| compound | symmetry | system | theory | result | measured |
|---|---|---|---|---|---|
| Sc₂Mn₂Ga₂C | C2/m, monoclinic | -1.6% (001) biaxial strain | MACE-MPA-0 (machine-learned potential) | strain energy E_s 4.294 meV atom⁻¹; average in-plane normal stress (+ tensile, − compressive) -3.103 GPa | - |
| BeCd₄S₅ | R3m, rhombohedral | - | HSE06 | computed E_gap 2.36 eV | - |
| C₅H₃Cl₂HgI₂N | C2/c, monoclinic | - | r²SCAN+D3(BJ)+SOC | mean atomic volume 19.4 Å³ per atom | volume = 19.44 Å³/atom (110 K, diffraction) |
| Sr₂PtAg | R3m, rhombohedral | - | PBEsol | formation enthalpy -0.41 eV per atom | - |